Calculated properties

Sc3InAl2N6 [P3m1] by DFT (LDA) (remark: doubtful: it includes the strain energy of another functional's geometry) => energy of formation -1.64 eV/atom
Cd5ZnO6 [P-4m2] by PBEsol0 => theoretical band gap 2.30 eV; vs measured: Cd5ZnO6 (alloy, Fm-3m): band gap = 1.09 eV (film, ARPES)
SrPtAl3 [I4mm] by DFT-PBEsol => volume 20.4 Å³/atom
A15 V3Al, +0.75% uniaxial strain along [110] by DFT-HSE06 => density of states within about 0.2 eV of the Fermi level 0.516 states/eV per atom, spin polarisation near the Fermi level -57.06 %, largest spin moment on one atom 1.030 μB